DFT results

MACE-MPA-0 (machine-learned potential) run on tetragonal BaMnPBi (space group I4/mmm, tetragonal) (remark: not the ground state; without LO-TO splitting) finished: highest phonon wavenumber at q = 0 (without LO–TO splitting) = 259 cm⁻¹
GFN1-xTB (tight binding) run on beta-Sn (space group I41/amd) (remark: without LO-TO splitting) finished: highest phonon wavenumber at q = 0 (without LO–TO splitting) = 209 cm⁻¹; vs expt.: highest zone-centre phonon 132.5 cm⁻¹ (β-Sn, Γ5 mode, neutron scattering)
PBE run on rhombohedral ScGaO3 (scandium gallium oxide) (space group R32, rhombohedral) (remark: without LO-TO splitting) finished: highest phonon wavenumber at q = 0 (without LO–TO splitting) = 627 cm⁻¹
r2SCAN run on cubic Lu-Ag-Tl compound Lu2AgTl (space group Fm-3m, cubic), at 4.5 GPa (remark: doubtful: the pseudopotential, basis or grid may have caused an error; without LO-TO splitting) finished: highest phonon wavenumber at q = 0 (without LO–TO splitting) = 110 cm⁻¹
PBEsol run on hexagonal TiGeC2 (space group P6_3mc, hexagonal) (remark: without LO-TO splitting) finished: highest phonon wavenumber at q = 0 (without LO–TO splitting) = 754 cm⁻¹
SevenNet-l3i5 (machine-learned potential) run on orthorhombic CuBiCl4 (copper bismuth chloride) (space group Cmmm, orthorhombic) (remark: without LO-TO splitting) finished: highest phonon wavenumber at q = 0 (without LO–TO splitting) = 256 cm⁻¹
r2SCAN run on B2 ScRu (space group Pm-3m), +3% biaxial strain in the (111) plane (remark: without LO-TO splitting) finished: highest phonon wavenumber at q = 0 (without LO–TO splitting) = 227 cm⁻¹
MACE-MPA-0+D3(BJ) (machine-learned potential) run on monoclinic Mg2CdSn5O8 (magnesium cadmium tin oxide) (space group Pm, monoclinic) (remark: without LO-TO splitting) finished: highest phonon wavenumber at q = 0 (without LO–TO splitting) = 570 cm⁻¹
r2SCAN run on anti-K2NiF4-type Sr4Sb2O (remark: without LO-TO splitting) finished: highest phonon wavenumber at q = 0 (without LO–TO splitting) = 303 cm⁻¹
MACE-MPA-0 (machine-learned potential) run on tetragonal BaCaSn2O6 (barium calcium tin oxide) (space group P4/mmm, tetragonal) (remark: without LO-TO splitting) finished: highest phonon wavenumber at q = 0 (without LO–TO splitting) = 746 cm⁻¹
EAM (force field) run on 4H-Ag (space group P6_3/mmc, hexagonal), -0.75% uniaxial strain along [1-100] (remark: without LO-TO splitting) finished: highest phonon wavenumber at q = 0 (without LO–TO splitting) = 165 cm⁻¹
PBEsol run on monoclinic Sc6AlN7 (scandium aluminum nitride) (space group C2/m, monoclinic) (remark: without LO-TO splitting) finished: highest phonon wavenumber at q = 0 (without LO–TO splitting) = 667 cm⁻¹
PBEsol run on trigonal InAl2Sb3 (indium aluminum antimonide) (space group P3m1, trigonal), -0.5% uniaxial strain along [0001] (remark: without LO-TO splitting) finished: highest phonon wavenumber at q = 0 (without LO–TO splitting) = 319 cm⁻¹
r2SCAN+D3(BJ) run on trigonal YScInN3 (yttrium scandium indium nitride) (space group P3m1, trigonal) (remark: without LO-TO splitting) finished: highest phonon wavenumber at q = 0 (without LO–TO splitting) = 612 cm⁻¹
Stillinger-Weber (force field) run on trigonal CdZnSeTe (space group P3m1, trigonal), -4.5% uniaxial strain along [1-100], other dimensions held (remark: without LO-TO splitting) finished: highest phonon wavenumber at q = 0 (without LO–TO splitting) = 309 cm⁻¹
PBE run on wurtzite InSb (remark: without LO-TO splitting) finished: highest phonon wavenumber at q = 0 (without LO–TO splitting) = 167 cm⁻¹; vs expt.: InSb (zincblende, F-43m): highest zone-centre phonon 179.6 cm⁻¹ (300 K, polarized micro-Raman)